DFT results

Y2Al2Se in No. 166, in the unit cell of Y2Ga2Se | GGA-PBEsol | basal-plane ρe-ph at 300 K 33.11 μΩ-cm | ρph(300 K) along c 28.82 μΩ-cm | e-ph coupling constant 0.253 | electron mean free path (EMFP) at 300 K 12.61 nm
SiO2 in No. 122 | r2SCAN+D3(BJ) | mean high-frequency relative permittivity 2.183 | static refractive index n(0) averaged over directions 1.478 | Δn (ne − no) 0.005; vs observed: SiO2 (amorphous): refractive index 1.46 (glass); SiO2 (phase not stated): size of the birefringence 0.009; SiO2 (α-quartz, P3121): electronic permittivity 2.4
InS in No. 58 | LDA (remark: doubtful: it relaxed to a cell whose proportions differ from the given one's by over 8%) | cell volume per atom 22.2 Å^3/atom; vs observed: volume 23.29 Å³/atom (diffraction)
Al2BiSbO8 in No. 71 | GGA-PBEsol | formation energy from the elements -1.93 eV/atom
NiAs-type IrSn, (11-20) in-plane biaxial strain of +1.5% | HSE | DOS near EF (about ±0.2 eV) 0.287 states/eV per atom | average Fermi velocity 10.39 10⁵ m/s | energy relative to the unstrained structure 5.621 meV atom⁻¹ | ⟨σ∥⟩ (tension positive) 3.005 GPa
ZrCo2Al in I4/mmm | HSE | theoretical E_gap 0.00 eV
CGe2Pb3Si2 in No. 8 | TPSS | theoretical E_gap 0.00 eV
BaSrCaFeO5 in No. 44 | r²SCAN (remark: doubtful; without LO-TO splitting) | highest optical phonon frequency at Γ 558 cm-1
orthorhombic OsB2 in Pmmn | r²SCAN | cell parameter a 2.877 angstrom | unit-cell parameter b 4.685 angstrom | cell parameter along the c axis 4.073 angstrom | density ρ 12.81 g/cm^3 | mean NN distance 1.937 angstrom | shortest center-to-vertex distance in the B coordination polyhedron 1.823 angstrom; vs observed: a = 4.686, b = 2.873, c = 4.078 Å (orthorhombic OsB2 type, 300 K, Pmmn setting, powder XRD, on the paper's own axes), density 12.83 g/cm³ (orthorhombic, theoretical density from lattice)
HfNi6Sn in No. 123 | PET-OMat-S (machine-learned potential) | lowest ω_opt(Γ) (< 0 if imaginary) 113.2 cm-1
Hf3InN4 in No. 221 | r²SCAN | cell volume per atom 12.0 Å^3/atom
MgB2C2 in Pnnm, at 10 GPa | WC | theoretical lowest direct bandgap 1.723 eV
GeSi6C in No. 111 | HSE (remark: doubtful: it includes the strain energy of another functional's geometry) | formation energy from the elements 0.20 eV/atom
Ti2Sn2Te3SSe4 in No. 1, shear strain of +2.4% between the [010] and [001] directions | SevenNet-l3i5 (machine-learned potential) (remark: without LO-TO splitting) | highest optical phonon frequency at Γ 395 cm-1
InGa6P7 in No. 160 | GGA-PBEsol (remark: doubtful) | mean high-frequency relative permittivity 10.82 | average κL at 300 K 41.51 W m-1 K-1 | lattice contribution to the thermal conductivity normal to the c axis at 300 K 48.52 W m-1 K-1 | lattice thermal conductivity in the c direction at 300 K 27.48 W m-1 K-1 | average lattice thermal conductivity of the isotopically pure crystal at 300 K 44.29 W m-1 K-1 | static refractive index n(0) averaged over directions 3.289
SnCdSeTe in No. 31 | optB86b-vdW | DOS near EF (about ±0.2 eV) 0.274 states/eV per atom